Calculated properties

crystal	space group	system	method	remark	result	lab value
Ni-In-Pb compound Ni5In2Pb	I4/mmm	-	PET-OMat-S (machine-learned potential)	-	V/N 15 Å³ per atom	-
Bi4SSeTe4	Cm	-	DFT-LDA	-	direction-averaged hole mass mh (harmonic mean) 0.291 m₀	-
copper gallium aluminum sulfide Cu2GaAlS4	Ama2	-	GGA-PBEsol	doubtful: it relaxed to a cell whose proportions differ from the given one's by over 8%	E_form -0.7 eV/atom	-
Ta-Zn compound TaZn3	P-6m2	-	r²SCAN	-	elastic Debye temperature θD 276.7 K	-
Sr4BaO5	I4/m	-	r²SCAN	-	bulk elastic modulus 89 GPa	-
rubidium sodium iron hydride Rb2NaFeH6	P-3m1	-	BEEF-vdW	-	V/N 18 Å³ per atom	-
ordered Al0.25In0.75Se	P1	-	HSE06+D3	-	calculated band-gap energy 1.6 eV	-
Mn-Ru-Pb compound MnRu4Pb3	I4/mmm	-	HISS	-	net spin moment 0.0 μB per atom	-
Al3Sb2As	Cmcm	uniaxial [001] strain of +2.4%, laterally clamped	HSE	-	calculated band-gap energy 0.0 eV	-
CS14	R-3m	-	r2SCAN+D3(BJ)	-	V/N 25 Å³ per atom	volume = 25.30 Å³/atom (diffraction)
Ni-Pd-Au-Zn compound NiPdAuZn3	I4/mmm	+1.5% biaxial strain parallel to (110)	GGA-PBEsol	-	V/N 14 Å³ per atom	-
Cd4ZnHgTe6	P1	-	HSE	-	calculated lowest direct band-gap energy E_dir 1.293 eV	-